Formula  Symmetry  Case  experiment  Functional  Remark  Result
Al7NAs6  R3, rhombohedral  -  -  r2SCAN  -  calculated smallest direct gap 1.919 eV
rubidium hydrosulfide (RbHS)  Cmcm, orthorhombic  +2% biaxial strain in the (001) plane  -  RS-DDH  -  calculated smallest direct gap 5.704 eV
AuCuAl2Se4  I-4, tetragonal  -  -  r2SCAN  -  calculated smallest direct gap 1.049 eV
Cd3HgS2Se2  R3m, rhombohedral  -  -  HSE06  -  calculated smallest direct gap 1.115 eV
VRuAs  F-43m  -  -  HSE06  -  calculated smallest direct gap 1.950 eV
Cd6SeS3Te2  C2, monoclinic  +3.6% shear strain between [100] and [010]  -  CAM-B3LYP  -  calculated smallest direct gap 4.055 eV
silver gallium selenide (AgGaSe2)  P-4m2, tetragonal  +2.4% uniaxial strain along [110], other dimensions held  unstrained AgGaSe2 (chalcopyrite, I-42d): band gap 1.74 eV (direct)  HSE12  -  calculated smallest direct gap 1.154 eV
Ca6ZrSe8  Fm-3m, cubic  -  -  PBEsol  -  calculated smallest direct gap 1.535 eV
cesium aluminate (CsAlO2)  I4_1/amd, tetragonal  -  -  HSE06  -  calculated smallest direct gap 6.141 eV
paraelectric barium aluminate  -  -  BaAl2O4 (P63): optical gap 6.5 eV (roughly, at 10 K, by ultraviolet excitation spectroscopy, on a powder)  LDA  -  calculated smallest direct gap 4.020 eV
Sn2Pb3SeTe4  R3m  -  -  TASK  -  calculated smallest direct gap 1.210 eV
wurtzite BAs  P63mc  -  BAs (zinc blende, F-43m): smallest direct gap 4.12 eV (300 K, spectroscopic ellipsometry)  DD-RSH-CAM  -  calculated smallest direct gap 2.978 eV
Rb2YScS4  P-3m1  -  -  HSE06  -  calculated smallest direct gap 3.689 eV
MgAg2SnSe4  I-4  -  -  r²SCAN0  -  calculated smallest direct gap 2.030 eV
Zn5S2Se3  Imm2, orthorhombic  +2.4% uniaxial strain along [010]  ZnS0.4Se0.6 (alloy, F-43m): band gap 2.83 eV (film, optical transmittance)  r²SCAN50  -  calculated smallest direct gap 5.191 eV
Ga5In3P8  P3m1, trigonal  -  -  vdW-DF-cx  -  calculated smallest direct gap 0.688 eV
GaAl2P3  Imm2  at 8 GPa  -  PBEsol  -  calculated smallest direct gap 1.636 eV
Ba3Ca2Bi2O2  P-4m2, tetragonal  -  -  HSE06  -  calculated smallest direct gap 0.899 eV; hole mass (harmonic mean over directions) 0.202 m_e
InB3SbAs3  Pm, monoclinic  -  -  HISS  doubtful  calculated smallest direct gap 0.915 eV
Mg3Zn2Te5  I-4m2  -  -  r2SCAN  -  calculated smallest direct gap 2.236 eV
Ag2ZnGeTe4  I-42m, tetragonal  -  -  HSEsol  doubtful  calculated smallest direct gap 0.346 eV
Cd2SSe  I41/amd  -0.75% biaxial strain in the (001) plane  -  HISS  -  calculated smallest direct gap 1.970 eV; energy relative to the unstrained cell 1.075 meV/atom; mean in-plane stress, positive in tension -1.089 GPa
BeCdGeS3O  P1, triclinic  +2% biaxial strain in the (010) plane  -  HSE06  -  calculated smallest direct gap 3.058 eV
SiN2  Pa-3  -  -  HSE06  -  calculated smallest direct gap 7.360 eV
KAgZnS2  P2/c, monoclinic  -  -  mTASK  -  calculated smallest direct gap 3.734 eV
Li2BaP2  I4/mmm  -  -  PBE0  -  calculated smallest direct gap 1.603 eV
Cd2HgZnSe4  Cm  +1.6% biaxial strain in the (001) plane  -  HSE06  -  calculated smallest direct gap 1.031 eV; energy relative to the unstrained cell 2.881 meV/atom; mean in-plane stress, positive in tension 1.042 GPa
cubic calcium zirconate  -  -  -  HSE06  -  calculated smallest direct gap 5.350 eV
tetradymite (Bi2Te2S)  R-3m, rhombohedral  -3% uniaxial strain along [11-20]  unstrained Bi2Te2S (R-3m): band gap 0.22 eV (polycrystal, from the Seebeck coefficient against temperature)  HSE06  -  calculated smallest direct gap 0.820 eV
AgPbSeI  R3m  -  -  PBE0  -  calculated smallest direct gap 2.729 eV
chalcopyrite silver gallium telluride  -  -0.75% uniaxial strain along [110]  unstrained AgGaTe2 (chalcopyrite, I-42d): band gap 1.32 eV (298 K, direct)  PBEsol  -  calculated smallest direct gap 0.285 eV
strontium oxide (SrO)  F-43m, cubic  on the lattice of BaO  unstrained SrO (NaCl structure, Fm-3m): smallest direct gap 5.79 eV (2 K, at X)  r²SCANh  -  calculated smallest direct gap 3.685 eV